First-principles data

SevenNet-0 (machine-learned potential) run on Cr3Ni in Cmmm (remark: doubtful: it relaxed to a cell whose proportions differ from the given one's by over 8%) finished: atomic volume = 11 Å^3/atom
SCAN+rVV10 run on Ni2CuSn in P4/mmm finished: ΔEf = -0.1 eV/atom
PBEsol+SOC run on SrMnHgGa2 in P4/mmm finished: net magnetic moment μ = 0.2 Bohr magnetons per atom
PET-OMat-S (machine-learned potential) run on MgPd4Cu4 in I4/mmm finished: ΔEf = -0.2 eV/atom
r²SCAN+D3(BJ) run on C4H9N5 in C2/c, -1% biaxial strain in the (001) plane finished: atomic volume = 8 Å^3/atom; vs experiment: unstrained C4H9N5 (C2/c): volume = 8.69 Å³/atom (150 K, diffraction)
PET-OMAD-S+D3(BJ) (machine-learned potential) run on Mg2Al2Se3Te2 in P-3m1 finished: elastic modulus C44 = 15.88 GPa, polycrystalline Poisson's ratio ν (Hill average) = 0.276
r2SCAN run on ZrNbCAs in P-3m1, P-3m1 order with 15% unlike pairs finished: average DOS within approximately ±0.4 eV of the Fermi level = 0.346 states/eV per atom
PBEsol run on CsTaSb2O8 in C2/m finished: atomic volume = 20 Å^3/atom
PBEsol run on ScCr4C4 in I4/m, -0.5% uniaxial strain along [110] finished: average DOS within approximately ±0.2 eV of the Fermi level = 0.763 states/eV per atom, strain energy per atom = 0.163 meV atom⁻¹, uniaxial tensile stress (negative in compression) = -0.816 GPa
vdW-DF-C09 run on SrIr2Si2 in I4/mmm, +3% uniaxial strain along [100] finished: theoretical energy gap = 0.0 eV
SevenNet-0 (machine-learned potential) run on SrAu3Al2 in P6/mmm (remark: without LO-TO splitting) finished: highest phonon wavenumber at q = 0 (without LO–TO splitting) = 267 cm^-1
PBEsol run on SrMoO3 in Imma finished: lattice parameter a = 5.585 Å, b lattice parameter = 7.899 Å, length of lattice vector c = 5.588 Å, mass density = 6.239 g cm⁻³, average nearest-neighbor distance ⟨dNN⟩ = 2.128 Å, d_min(Mo–first shell) = 1.976 Å; vs experiment: SrMoO3 (cubic perovskite, Pm-3m): density = 6.127 g/cm³ (theoretical density)
r2SCAN run on Mg4Ge3Se5Te2 in R3m finished: electron effective mass = 0.26 m_0
TPSS run on Y2Ga2Ge2N in I4/mmm finished: theoretical energy gap = 0.0 eV
PBEsol run on MnGe2 in I4/mcm finished: net magnetic moment μ = 0.5 Bohr magnetons per atom
WC run on δ-VPO5, +2% uniaxial strain along [001], other dimensions held finished: strain energy per atom = 2.951 meV atom⁻¹, uniaxial tensile stress (negative in compression) = 3.832 GPa